Calculated properties

formula & space group & method & volume [Å³/atom] & experiment \\
\hline
B2 YAu & Pm-3m & revPBE+D3 & 22 & volume = 22.54 Å³/atom (diffraction) \\
perovskite RbMnF3 & Pm-3m & r2SCANh & 15 & - \\